* CeLaTe6 (Amm2), sheet, 2 layers: DFT (LDA) magnetization M 0.1 Bohr magnetons per atom
* (1 1 1)-oriented In1 Ni3 surface (Pm$\bar{3}$m), 4.3-Å-thick slab: RPBE magnetization M 0.3 Bohr magnetons per atom
* Cl1 Cs2 P1 Ti1 (P$\bar{6}$m2): WC magnetization M 0.4 Bohr magnetons per atom
* N2 Nb1 Ti1 (P$\bar{6}$m2): DFT-PBEsol magnetization M 0.0 Bohr magnetons per atom
* O4 Ru1 Ti1 (Cmmm): DFT-PBE magnetization M 0.2 Bohr magnetons per atom
* Cr1 Ta1 Te4 (Pmn2$_{1}$): DFT (LDA) magnetization M 0.5 Bohr magnetons per atom
* (0 0 1)-oriented Cu1 Ni1 surface (P4/nmm), 21.1-Å-thick slab: WC magnetization M 0.0 Bohr magnetons per atom
* Heusler TiCo$_{2}$Mn: DFT-PBE magnetization M 1.2 Bohr magnetons per atom
* FePdSn4 (I422): DFT-PBEsol magnetization M 0.2 Bohr magnetons per atom
* (0 0 1)-oriented FeB-type MnB surface, 6.2-Å-thick slab: DFT-r2SCAN magnetization M 1.3 Bohr magnetons per atom
* Fe4 Hf1 Zr1 (P$\bar{6}$m2): DFT-r2SCAN magnetization M 1.2 Bohr magnetons per atom
* (1 0 0)-oriented Au1 Ni2 surface (C2/m), 6.5-Å-thick slab: DFT-PBE magnetization M 0.4 Bohr magnetons per atom
* H2CrO2 (Cmc21): DFT-r2SCAN (remark: not the ground state) magnetization M 0.8 Bohr magnetons per atom
* CuAl2-type CrSb$_{2}$ (I4/mcm): DFT-PBEsol magnetization M 0.6 Bohr magnetons per atom; vs observed: saturation moment per atom 0.4 μB (saturation moment)
* Ag2Cr3Se4S2Te (P3): rev-vdW-DF2 magnetization M 0.2 Bohr magnetons per atom
* Nb3Co8 (C2/m): DFT-PBE magnetization M 0.5 Bohr magnetons per atom
* (1 0 0)-oriented Ge4 Mn1 Nb1 surface (C2/m), 16.8-Å-thick slab: DFT-PBE magnetization M 0.3 Bohr magnetons per atom
* Co3 Fe3 Ni3 Pd1 Pt2 (Pm): WC magnetization M 1.3 Bohr magnetons per atom
* (1 0 0)-oriented Co1 Cu2 O3 surface (Pmmn), 3.8-Å-thick slab: DFT-PBE (remark: not the ground state) magnetization M 0.5 Bohr magnetons per atom
* MnAlGe, (100) film, about 8 Å thick, with Hf for the outermost Mn: optB86b-vdW magnetization M 0.4 Bohr magnetons per atom
* (1 0 0)-oriented Sc1 Sn2 V1 surface (Pmn2$_{1}$), 4.2-Å-thick slab: DFT-PBEsol magnetization M 0.7 Bohr magnetons per atom
* Co1 Fe1, (110) slab, approx. thickness 10 Å, Hf instead of the outermost Fe: DFT-r2SCAN magnetization M 1.5 Bohr magnetons per atom
* Ni, (11$\bar{2}$0) slab, approximately 8 Å thick: DFT-PBE magnetization M 0.7 Bohr magnetons per atom
* As1 Fe1 Mn1 (P$\bar{6}$2m): DFT (LDA) magnetization M 1.4 Bohr magnetons per atom
* (1 1 1)-oriented fcc Co surface, 22.1-Å-thick slab: DFT-PBE magnetization M 1.6 Bohr magnetons per atom
* Cr1 Sb2 Ti1, (10$\bar{1}$0) slab, approx. thickness 14 Å, P instead of the outermost Sb: DFT-r2SCAN (remark: doubtful) magnetization M 0.6 Bohr magnetons per atom
* Co1 Ir1 Mo6 (Pm$\bar{3}$): DFT (LDA) magnetization M 0.2 Bohr magnetons per atom
* Hf1 O8 Ru1 Ta1 Ti1 (P$\bar{1}$): LAK magnetization M 0.1 Bohr magnetons per atom
* 1T-VTe$_{2}$: r2SCAN+rVV10 magnetization M 0.4 Bohr magnetons per atom
* Fe3 Sn1 (P6$_{3}$/mmc): DFT-PBEsol magnetization M 1.6 Bohr magnetons per atom; vs observed: saturation moment per atom 1.7 μB (single crystal, 2 K, SQUID magnetometry)
* Co1 Fe2 Pt1 (Immm): DFT-r2SCAN magnetization M 2.1 Bohr magnetons per atom
* (1 0 0)-oriented Co2 Fe1 Ni1 surface (I$\bar{4}$m2), 7.0-Å-thick slab: DFT-PBEsol magnetization M 1.7 Bohr magnetons per atom